First-principles data

We ran GGA-PBEsol on cubic AgS2 (space group Pa-3, cubic) and found that its theoretical band gap is 0.00 eV.
We ran HSE on Bi2BrCl (space group C2/m) and found that its theoretical band gap is 0.65 eV.
We ran HSE on HgIr2S4 (space group Fd-3m) and found that its theoretical band gap is 1.87 eV.
We ran DD-r2SCANH with spin-orbit coupling on tetragonal zinc titanium nitride (space group I-42d, tetragonal) and found that its theoretical band gap is 2.88 eV.
When orthorhombic Cs4K2(O2)3 (space group Immm, orthorhombic) is calculated with HSE, the theoretical band gap is 3.22 eV.
We ran HSE on Ca4SbBr5 (space group C2/m) and found that its theoretical band gap is 2.01 eV.
We ran r²SCAN on monoclinic RbNaPdO2 (space group P21/m, monoclinic) and found that its theoretical band gap is 1.74 eV.
We ran HSE on orthorhombic CsCdScSe3 (space group Cmcm, orthorhombic) and found that its theoretical band gap is 2.62 eV.
When orthorhombic lanthanum tantalate (space group Cmc21, orthorhombic) is calculated with HSE, the theoretical band gap is 5.06 eV.
When monoclinic CuScTe2 (space group Cc, monoclinic) is calculated with HSE, the theoretical band gap is 0.75 eV.
We ran TASK on AgPt(CN)3 (space group Cc) and found that its theoretical band gap is 2.44 eV.
When TlH3S2 (space group Pmma) is calculated with DD-r2SCANH with spin-orbit coupling, the theoretical band gap is 3.00 eV.
When tetragonal yttrium oxyiodide (space group P4/nmm, tetragonal) is calculated with HSE, the theoretical band gap is 4.43 eV.
When tetragonal cadmium cyanamide (space group I-4m2, tetragonal) is calculated with HSE, the theoretical band gap is 3.33 eV.
When tetragonal SrSn2Br2F4 (space group I4/mmm, tetragonal) is calculated with HSE, the theoretical band gap is 2.98 eV.
We ran r2SCAN+rVV10 on monoclinic NiP2S6 (space group P2, monoclinic) and found that its theoretical band gap is 0.85 eV.
When tetragonal Sr2BeMoN4 (space group I-4, tetragonal) is calculated with GGA-PBE, the theoretical band gap is 2.15 eV.
When half-Heusler LuPtSb (space group F-43m) is calculated with HSE, the theoretical band gap is 0.42 eV.
We ran r2SCAN+rVV10 on hexagonal KNb2ReSe6 (space group P-6, hexagonal) and found that its theoretical band gap is 1.16 eV.
We ran HSE on monoclinic CsInBr3 (space group P21/c, monoclinic) and found that its theoretical band gap is 3.86 eV.
We ran r²SCAN on Rh2IrZnAl2 (space group P4/mmm) and found that its theoretical band gap is 0.00 eV.
When tetragonal Ta3B2 (space group P4/mbm, tetragonal) is calculated with r²SCAN, the theoretical band gap is 0.00 eV.
When monoclinic Si7PH7 (space group Pm, monoclinic) is calculated with HSE, the theoretical band gap is 2.30 eV.
When HgIn2Se2 (space group P-6m2) is calculated with DD-r2SCANH with spin-orbit coupling, the theoretical band gap is 1.58 eV.
We ran G0W0 with spin-orbit coupling on cubic Ba2RuH6 (space group Fm-3m, cubic) and found that its theoretical band gap is 3.31 eV.
We ran HSE on orthorhombic SrBiO2Cl (space group Cmcm, orthorhombic) and found that its theoretical band gap is 4.53 eV. Experimentally, SrBiO2Cl (Cmcm) has a band gap of 3.5 eV (powder).
When orthorhombic SbI2F (space group Imm2, orthorhombic) is calculated with HSE, the theoretical band gap is 2.67 eV.
When tetragonal Nb2AlSb3 (space group P-4m2, tetragonal) is calculated with r²SCAN, the theoretical band gap is 0.00 eV.
When orthorhombic Na5VS4Cl2 (space group Amm2, orthorhombic) is calculated with HSE, the theoretical band gap is 2.41 eV.
We ran HSE on BS (space group C2/m) and found that its theoretical band gap is 3.51 eV. Experiment gives BS (rhombohedral layered r-BS, R-3m) a band gap of 3.1 eV (powder, 300 K, UV-visible absorption spectroscopy).
We ran r2SCAN+rVV10 on tetragonal CsSnIBr2 (space group P4/mbm, tetragonal) and found that its theoretical band gap is 0.56 eV. In experiments on CsSnIBr2 (alloy, Pm-3m), the band gap is 1.65 eV (optical absorption onset).
When Tl2WO3(TeO3) (space group R3m) is calculated with DD-r2SCANH with spin-orbit coupling, the theoretical band gap is 3.90 eV.